DFT results

BaS₃ (barium trisulfide) [Aea2, No. 41] by HSE06 hybrid DFT → average volume per atom 28.9 Å3/atom [measured: BaS3 (P21212): volume 24.16 Å³/atom (diffraction)]
Sr2ZnGa4Ge3 [P-4m2], neutral Ge-on-Ga antisite (site 3 of 3), 30-atom cell by r2SCAN meta-GGA → average displacement of first-nearest-neighbor atoms away from the defect site 0.045 angstrom, maximum host-atom displacement 0.115 angstrom
Li₂CuAs [P3̄m1, No. 164] by r2SCAN meta-GGA → DOS within ~0.4 eV of E_F 0.067 states/eV per atom
Heusler Co₂MnGa, Bi_Co, substitution level 1/16 by r2SCAN+rVV10 → DOS within ~0.4 eV of E_F 0.614 states/eV per atom, spin polarisation near the Fermi level 2.75 %, total spin magnetic moment of the cell 39.92 μ_B, largest atomic spin magnetic moment 3.207 μ_B
PdNiSn (101̄0) [P6̄2m, No. 189], film thickness 6.1 Å by DFT (PBEsol) → WF 4.69 eV
La3Fe2N3P2 [I4/mmm], (100) surface, 3.8 Å film by HSE06 hybrid DFT → DOS within ~0.2 eV of E_F 0.106 states/eV per atom, spin polarisation near the Fermi level -11.65 %, largest atomic spin magnetic moment 2.881 μ_B
CuVO₃ (010) [Cm, No. 8], film thickness 7.8 Å by DFT (PBEsol) → EA 4.94 eV
YRu₂Zn₂C [P4/mmm, No. 123], neutral Hᵢ, calculated in a cell of 24 atoms by OFR2 → DOS within ~0.4 eV of E_F 0.434 states/eV per atom